[PET-OMat-S+D3(BJ) (machine-learned potential)] rhombohedral GaInSSe (space group R3m, #160) (remark: without LO-TO splitting): highest zone-center phonon = 289 cm⁻¹
[DFT (PBEsol)] TaW5Nb2 (space group I4/mmm) (remark: without LO-TO splitting): highest zone-center phonon = 265 cm⁻¹
[DFT (PBEsol)] cubic InNbO₄ (space group F-43m, #216) (remark: without LO-TO splitting): highest zone-center phonon = 976 cm⁻¹; vs experiment: InNbO4 (P2/c): highest zone-centre phonon = 817 cm⁻¹ (powder, Raman spectroscopy)
[HSE06 hybrid DFT] hexagonal LaPtSn (space group P-6m2, #187), -3.6% biaxial strain in the (11-20) plane, other dimensions held (remark: without LO-TO splitting): highest zone-center phonon = 199 cm⁻¹
[HISS] PtAu2 (space group P-3m1) (remark: without LO-TO splitting): highest zone-center phonon = 143 cm⁻¹
[PET-MAD-S 1.6 (machine-learned potential)] Ra2AsI (space group R-3m) (remark: without LO-TO splitting): highest zone-center phonon = 133 cm⁻¹
[rev-vdW-DF2] alpha-MoTe₂, +1% uniaxial strain along [11-20], other dimensions held (remark: without LO-TO splitting): highest zone-center phonon = 282 cm⁻¹; vs experiment: unstrained MoTe2 (P63/mmc): highest zone-centre phonon = 290 cm⁻¹ (micro-Raman)
[DFT-LDA] ZrTe (space group P-6m2), +2.4% biaxial strain in the (10-10) plane (remark: without LO-TO splitting): highest zone-center phonon = 202 cm⁻¹
[rVV10] trigonal CSe₂TaV (space group P3m1, #156), -0.75% biaxial strain in the (11-20) plane (remark: without LO-TO splitting): highest zone-center phonon = 569 cm⁻¹
[vdW-DF2] Zr3C2 (space group P-3m1), +1.5% biaxial strain in the (11-20) plane (remark: without LO-TO splitting): highest zone-center phonon = 504 cm⁻¹
[DFT (PBEsol)] tetragonal Li₂MgO₂Se₂Sr₂ (space group I4/mmm, #139) (remark: without LO-TO splitting): highest zone-center phonon = 538 cm⁻¹
[DFT (PBEsol)] WTiMo2C4 (space group Pmm2) (remark: without LO-TO splitting): highest zone-center phonon = 673 cm⁻¹
[MACE-MPA-0 (machine-learned potential)] cubic AlCo₂Si (space group Fm-3m, #225), +1.6% biaxial strain in the (110) plane, other dimensions held (remark: without LO-TO splitting): highest zone-center phonon = 337 cm⁻¹
[r2SCAN meta-GGA] Cs2ZrI6 (space group Fm-3m) (remark: without LO-TO splitting): highest zone-center phonon = 179 cm⁻¹
[MACE-MPA-0 (machine-learned potential)] orthorhombic AsBa₄BiO₈ (space group Cmmm, #65), +0.75% uniaxial strain along [100] (remark: without LO-TO splitting): highest zone-center phonon = 598 cm⁻¹
[r2SCAN meta-GGA] Heusler AlCu₂Ti, +1.6% biaxial strain in the (001) plane, other dimensions held (remark: without LO-TO splitting): highest zone-center phonon = 288 cm⁻¹
[DFT (PBEsol)] tetragonal BaMg₄Pb₂Si (space group P4/mmm, #123) (remark: without LO-TO splitting): highest zone-center phonon = 256 cm⁻¹
[MACE-MPA-0 (machine-learned potential)] tetragonal Ge₂NiRuSr (space group I-4m2, #119), +3% biaxial strain in the (001) plane (remark: without LO-TO splitting): highest zone-center phonon = 228 cm⁻¹
[DFT (PBEsol)] rhombohedral AuC₄N₄Na₃ (space group R3c, #161) (remark: without LO-TO splitting): highest zone-center phonon = 2106 cm⁻¹
[DFT (PBEsol)] tetragonal Br₄CaCs₂I₂Sr (space group I4/mmm, #139), on the lattice of Cs2SrMnI2Br4 (remark: without LO-TO splitting): highest zone-center phonon = 254 cm⁻¹
[DFT (PBEsol)] orthorhombic CuNi₂Pt₂Ru₃ (space group Fmmm, #69), +1% biaxial strain in the (001) plane (remark: without LO-TO splitting): highest zone-center phonon = 263 cm⁻¹
[DFT (PBEsol)] orthorhombic BIn₂Ir₂ (space group Immm, #71), at 4.5 GPa (remark: without LO-TO splitting): highest zone-center phonon = 648 cm⁻¹
[r2SCAN meta-GGA] monoclinic AlAs₄GaIn₄P₂ (space group Cm, #8), +1.5% biaxial strain in the (001) plane (remark: without LO-TO splitting): highest zone-center phonon = 345 cm⁻¹
[r2SCAN meta-GGA] orthorhombic BiLaO₆Sc₂ (space group Imm2, #44) (remark: without LO-TO splitting): highest zone-center phonon = 684 cm⁻¹